Task: estimate the revM06 result for Y2SnTe4 (Cm) (at 1.5 GPa).
Answer: calculated minimum direct band gap 2.402 eV

Q: What does B1WC give for monoclinic ordered PbHg0.5Zn0.5Se2 (#6)?
A: The calculated band gap is 1.70 eV.

Task: estimate the r2SCAN result for monoclinic Cd2O8Pd2Pt (#12).
Answer: direction-averaged hole mass mh (harmonic mean) 3.188 m_e

Task: estimate the SevenNet-0 (machine-learned potential) result for hexagonal CuLa3S7Ti (#173).
Answer: shear modulus (VRH average) 20.86 GPa, Young's modulus E in the Hill approximation 55.26 GPa, elastic stiffness c11 81.17 GPa, elastic stiffness c12 34.88 GPa, elastic stiffness c13 42.81 GPa and elastic stiffness c33 69.03 GPa

Q: What does LDA give for rhombohedral F6Tc (#148)?
A: The volume is 11.8 Å^3/atom.

Task: estimate the HSE06 result for orthorhombic Au2GaGe2 (#36).
Answer: ΔEf 0.02 eV/atom

Task: estimate the PBEsol result for monoclinic Al4CuRu (#12) (+1.5% [100] uniaxial strain).
Answer: volume 13.9 Å^3/atom

Q: What does PBEsol give for PtAl4Ge (P4/mmm)?
A: The average DOS within approximately ±0.2 eV of the Fermi level is 0.230 states/eV per atom.

Q: What does r2SCAN give for orthorhombic Ir2Pb (#62)?
A: The average DOS within approximately ±0.4 eV of the Fermi level is 0.629 states/eV per atom, the shear modulus (VRH average) is 49.00 GPa, the Young's modulus E in the Hill approximation is 134.3 GPa, the Voigt-Reuss-Hill Poisson ratio ν_VRH is 0.370, the vL (polycrystal) is 3.535 km/s and the S-wave velocity of the polycrystalline material is 1.606 km/s.

Q: What does r2SCAN+D3(BJ) give for TaMoS2Se2 (R3m)?
A: The volume is 19.8 Å^3/atom.

Experimentally, Pt3V (I4/mmm) has a formation enthalpy of -110 kJ/mol (direct synthesis calorimetry at 1473 K).
Q: What does LDA give for hexagonal Pt3V (#194) (ferromagnetic order) (remark: doubtful: it includes the strain energy of another functional's geometry)?
A: The ΔEf is -0.44 eV/atom.

Task: estimate the PBEsol result for PdNi2CoIn2 (Cmmm) (on the lattice of PdNi2AgIn2).
Answer: calculated band gap 0.00 eV